DFT results

compound; symmetry; case; functional; remark; result; measured
CdF2; -; (111)-oriented film, ~10 Å thick, outermost F replaced by Br; DFT (PBEsol); -; ionization energy 7.1 eV; -
wurtzite SnC (11-20) surface; P6_3mc; 5.3 Å slab, dangling bonds saturated with H; HSE06@PBE; -; electron affinity 1.7 eV; -
W4Se7S; -; antimony substituting for tungsten (next to 6 Se) in a sheet, 25% Sb substitution; DFT (PBEsol); doubtful; work function 5.0 eV; -
fergusonite NbLaO4; C2/c; neutral oxygen monovacancy, simulation box of 24 atoms; HSE06@PBE; -; "theoretical widest gap near the Fermi level 3.693 eV; theoretical gap between filled and empty levels 2.225 eV"; undoped NbLaO4 (monoclinic fergusonite, C2/c): band gap 4.35 eV (powder, UV-vis diffuse reflectance)
FeSe; P4/nmm; isolated sheet, 3 ML; DFT (PBE); doubtful; work function 4.3 eV; FeSe (P4/nmm): work function 5.05 eV (on the (001) face, by laser photoemission, on a cleaved crystal)
AlN; -; neutral nitrogen monovacancy, supercell size: 36 atoms, chemical potential limit: N-rich; DFT (PBEsol); -; defect formation energy 6.1 eV; -
TiWSiGe; Pmm2; tantalum substituting for tungsten, site fraction 1/8; rev-vdW-DF2; -; density of states within about 0.4 eV of the Fermi level 0.489 states/eV per atom; -
wurtzite CdSe; P63mc; (11-20) surface, 6.5 Å film; DFT (PBEsol); -; electron affinity 4.1 eV; CdSe (hexagonal, P63mc): electron affinity 4.95 eV
fluorite-type Al2Pt (110) surface; -; film 4.2 angstroms in thickness; rSCAN; doubtful: it includes the strain energy of another functional's geometry; surface energy 1.5 J/m2; -
GeO2 (001) surface; P4_32_12; film 9.1 angstroms in thickness; DFT (PBE); -; "mean distance to the nearest neighbour 1.751 Å; distance between the film's outermost nuclei 8.719 Å; shortest distance between two atoms 1.661 Å"; -
SnGeSiN4; Pm; neutral tin monovacancy (site 1 of 2), 28-atom simulation cell, with respect to the elemental phases; SevenNet-0 (machine-learned potential); -; defect formation energy 6.4 eV; -
Al2In3AsSb4; Cm; cadmium substituting for indium (site 2 of 3), site fraction 1/9; MACE-MPA-0 (machine-learned potential); -; substitution energy 0.1 eV; -
TiMo3CN3; P3m1; neutral N vacancy (site 2 of 3), 32-atom cell; DFT (PBE); -; density of states within about 0.4 eV of the Fermi level 0.387 states/eV per atom; -
SnZnAsSb; R3m; neutral arsenic monovacancy, simulation box of 28 atoms; DFT (r2SCAN); -; density of states within about 0.4 eV of the Fermi level 0.137 states/eV per atom; -
rhombohedral Bi2Se3; -; isolated sheet, 3 ML; rev-vdW-DF2; -; mean electron mass 0.10 m_e; -
Mo3Nb2 (100) surface; C2/m; film 6.5 angstroms in thickness; DFT (LDA); -; work function 4.3 eV; -
β-cristobalite SiO2; I-42d; (110) surface, 5.3 Å film; r²SCAN+D4; -; theoretical band gap 4.9 eV; bulk SiO2 (phase not stated): band gap 9.0 eV (indirect)
ZrHfS2Te2; Pm; isolated sheet, 1L nanosheet; PBE+D3(BJ); -; "mean distance to the nearest neighbour 2.650 Å; height between the outermost atoms 3.249 Å; lattice constant a 3.765 Å; lattice constant b 6.518 Å"; -
Y2GeSiO7; Cm; neutral silicon monovacancy, 55-atom simulation cell, with respect to the elemental phases; DFT (PBEsol); -; defect formation energy 16.0 eV; -
Ag2LaLi; P4/mmm; -; revPBE; -; density of states within about 0.4 eV of the Fermi level 0.609 states/eV per atom; -
diamond cubic Si; Fd-3m; -; hybrid DFT (HSE06); -; theoretical band gap 1.2 eV; band gap 1.14 eV (diamond, 298 K)
MnSSe; P2/m; -; rev-vdW-DF2; -; "lattice constant a 5.635 Å; lattice constant b 3.346 Å; lattice constant c 5.885 Å; density 4.968 g/cm³; mean distance to the nearest neighbour 2.365 Å; β of the conventional cell 90.57 °"; -
SiSn (100) surface; Pmma; 4.1 Å slab, dangling bonds saturated with H; DFT (LDA); -; ionization energy 5.1 eV; -
TaWS2Se2; P3m1; Bi substituting for Ta (next to 3 S and 3 Se), 1 in 6; r²SCAN+rVV10; doubtful: it includes the strain energy of another functional's geometry; substitution energy 4.9 eV; -
NbWS4; P-6m2; neutral W-on-Nb antisite, 24-atom cell; PBE+D3(BJ); -; density of states within about 0.4 eV of the Fermi level 0.284 states/eV per atom; -
Zr2SnPtS8; C2/m; -; r²SCAN+D3(BJ); -; volume 22 Å³/atom; -
AlIn2P3; Cc; -; PET-OMAD-S (machine-learned potential); -; volume 24 Å³/atom; -
WSeTe; P6_3mc; isolated sheet, 2 ML; DFT (PBE); -; theoretical smallest direct gap 0.721 eV; -
HfSiS (100) surface; P4/nmm; film 3.5 angstroms in thickness; DFT (PBEsol); -; "mean distance to the nearest neighbour 2.421 Å; distance between the film's outermost nuclei 3.052 Å; shortest distance between two atoms 2.305 Å"; -
FeB-type TiSi (010) surface; Pnma; film 7.2 angstroms in thickness; DFT (LDA); doubtful: it includes the strain energy of another functional's geometry; surface energy 2.4 J/m2; -
Ta4BC; I422; -; TPSS; -; density of states within about 0.4 eV of the Fermi level 0.430 states/eV per atom; -
TiSSe; P3m1; isolated sheet, 4 ML; PBE+D3(BJ); -; "mean distance to the nearest neighbour 2.451 Å; height between the outermost atoms 20.31 Å; mean spacing of the layers 5.770 Å"; -